First-principles data

With PET-OMat-S (machine-learned potential), we obtain for the (001) surface plane of indium monoiodide (space group No. 63) (film thickness 11.7 Å) a surface formation energy of 0.11 J/m2.
Calculations on Sn<sub>2</sub>SeTe (space group No. 123) with LDA yield a volume per atom of 27.8 A^3/atom.
With r2SCAN+rVV10, we obtain for a 2D sheet of α-stannous oxide (3L) an ionization potential (IP) of 4.41 eV. Experiment gives SnO (P4/nmm) an ionisation energy of 4.65 eV (film, p-type, measured in air, photoelectron spectroscopy in air).
Calculations on a substitutional Ni impurity at the Co site in CoFe<sub>7</sub> (space group No. 229) (1-in-4 replacement) with PBE yield a D(E) averaged from about 0.4 eV below to about 0.4 eV above E<sub>F</sub> of 0.773 states/eV per atom, a spin polarization P close to the Fermi level of -3.44 %, a total spin moment per cell of 75.06 μB and a highest spin magnetic moment among all atomic sites of 2.581 μB.
With PBE, we obtain for NbTiSi<sub>4</sub> (space group No. 22) a heat of formation of -0.56 eV/atom.
Calculations on the (100) surface plane of tetragonal strontium nickel tungstate (film thickness 11.2 Å) with HSE06 (remark: not the ground state) yield a calculated band gap of 2.88 eV. As measured, Sr2NiWO6 (I4/m) has an optical gap of 3.17 eV (from a Tauc plot for direct transitions, at room temperature, by diffuse reflectance, on a powder).
With PBE0@PBE, we obtain for the (11-20) surface plane of CdMgS<sub>2</sub> (space group No. 156) (film thickness 4.1 Å) a calculated band gap of 4.64 eV.
With HSE03, we obtain for a 2D sheet of Sn<sub>2</sub>Ge<sub>3</sub>S<sub>7</sub>Se<sub>3</sub> a calculated band gap of 0.97 eV.
With PBEsol, we obtain for the (11-20) surface plane of delafossite CuLaO<sub>2</sub> (space group No. 166) (film thickness 7.6 Å) a surface formation energy of 0.76 J/m2.
Calculations on a 2D sheet of GaInSe<sub>2</sub> with PBEsol (remark: doubtful: the cell and its end members may not have kept one structure) yield an E<sub>mix</sub> (reference: InSe and GaSe sheets of the same type) of 8.295 meV atom⁻¹.
With r²SCAN, we obtain for the (11-20) surface plane of AlGaSb<sub>2</sub> (space group No. 156) (film thickness 8.7 Å) an ionization potential (IP) of 5.12 eV.
Calculations on SnNi<sub>8</sub>GeSi<sub>6</sub> (space group No. 38) with MACE-MPA-0 (machine-learned potential) (remark: doubtful: it relaxed to a cell whose proportions differ from the given one's by over 8%) yield an isotropic aggregate V<sub>S</sub> of 2.859 km s⁻¹ and a Debye temperature Θ<sub>D</sub> from the average sound velocity of 413.1 K.
With PBE, we obtain for the (110) surface of zinc-blende BP (space group F-43m) (8.0 Å film) an ionization potential (IP) of 5.68 eV.
Calculations on TiPS<sub>3</sub> (space group No. 148) with LDA yield a calculated band gap of 0.00 eV.
With AM05, we obtain for TiSi<sub>4</sub>C<sub>5</sub> (space group No. 8) a calculated band gap of 1.09 eV.
With MS2, we obtain for Al<sub>4</sub>PAsSb<sub>2</sub> (space group No. 8) (remark: doubtful: it includes the strain energy of another functional's geometry) a heat of formation of -0.38 eV/atom.